crystal, symmetry, case, functional, remark, result, measured
K4SnTe4, P-43m, "As substituting for Te, 6.25% As", DFT-PBEsol, -, theoretical largest energy gap near the Fermi level 0.385 eV; theoretical HOMO-LUMO energy gap ΔEHL 0.000 eV, -
GeS2 (germanium(IV) sulfide), P42/nmc, "2D sheet, 1 layer", MACE-MPA-0 (machine-learned potential), doubtful: it includes the strain energy of another functional's geometry, formation energy -0.3 eV/atom, -
TiS2 (titanium(IV) sulfide), -, 2D sheet, DFT (LDA), doubtful, WF 6.0 eV, -
Li3Zn2SbO6(010), C2/m, 13.7 Å film, PBE0@PBE, -, theoretical Eg^dir 4.799 eV, -
ordered Si0.5Sn0.5(100), Imm2, "6.3 Å film, hydrogen-capped", DFT (LDA), -, E_vac − E_CBM 3.3 eV, -
Mo2S3Se, Cm, "sheet, 1 layer", vdW-DF, -, theoretical bandgap energy 1.6 eV, "Mo2S3Se (alloy, P63/mmc): optical gap 1.79 eV (1 layer, photoluminescence)"
4Hb-tantalum diselenide, P63/mmc, "2D sheet, 1 layer", PBE+D3(BJ), -, WF 4.6 eV, -
PtGa(001), P213, 7.5 Å film, DFT-PBEsol, -, DOS within ~0.2 eV of EF 0.359 states/eV per atom, -
HfSi3O8, Immm, -, DFT-PBEsol, -, harmonic mean of the directional hole effective masses 1.556 m₀, -
ordered Mg0.5Zn0.5Cl2, C2/m, "Bi substituting for Mg, under +1.6% of biaxial strain in the (100) plane ({0001} on the underlying hexagonal axes), 1 in 6", vdW-DF-C09, doubtful: it includes the strain energy of another functional's geometry, energy of substitution 5.1 eV, -
BeMgO2(11-20), P3m1, 6.1 Å film, DFT-PBEsol, -, E_vac − E_CBM 2.2 eV, -
Ba5Si3, P4/ncc, "neutral Si vacancy (next to 9 Ba), 32-atom cell", DFT-r2SCAN, -, average outward movement of the atoms coordinating the defect site 0.116 angstrom; maximum host-atom displacement 0.138 angstrom, -
ordered PtS0.25Se1.75, Pm, "2D sheet, 1 layer", DFT (LDA), -, theoretical bandgap energy 1.3 eV, -
CsRbPdCl6, F-43m, "neutral Cu interstitial, 36-atom cell, from the pure elements", DFT-r2SCAN, -, E_form -0.6 eV, -
Al4PAs2Sb, R3m, -, DFT-PBEsol, -, bulk modulus K 69 GPa, -
In3GaSb2N2, Pm, -, DFT-PBEsol, -, formation energy 0.1 eV/atom, -